| Formula | Space group | System | Method | Remark | Result | lab value |
|---|---|---|---|---|---|---|
| orthorhombic BAlN2(010) | Pmn2_1, orthorhombic | film thickness 20.2 Å | HSE06@PBE | doubtful: the step to a band edge, which was taken from another method's bands, may not hold here | calculated Eg 0.43 eV | - |
| PtGe (platinum monogermanide) | - | thin (010)-oriented layer, slab thickness of about 7 Å | DFT-PBEsol | - | lattice constant a 5.740 Å; b 6.091 Å; average distance from each atom to its closest neighbor 2.460 Å; vertical distance between the top and bottom atoms 5.729 Å | - |
| AlB2P3 | P3m1 | (11-20) surface, 5.1 Å film | PBE+D3 | doubtful: it includes the strain energy of another functional's geometry | γ_surf 1.27 J/m² | - |
| ScAlN2 | R-3m | (10-10) surface, 5.3 Å film | DFT-PBE | - | calculated Eg 0.45 eV | - |
| ordered Sb2Se1.5S1.5 | - | nanosheet | RPBE | - | E_vac − E_VBM 5.20 eV | - |
| Li3N-type trisodium nitride | - | O_N center, 1 of 8 replaced | PBE+D3 | doubtful: the cell isn't fully relaxed | density of states within about 0.4 eV of the Fermi energy 0.088 states/eV per atom | - |
| TaNbC2 | R-3m | (11-20) surface, 9.4 Å film | DFT (LDA) | - | work function 4.20 eV | - |
| rutile titanium(IV) oxide | - | - | Buckingham (force field) | - | volume 10.1 A^3/atom | volume = 10.39 Å³/atom (diffraction) |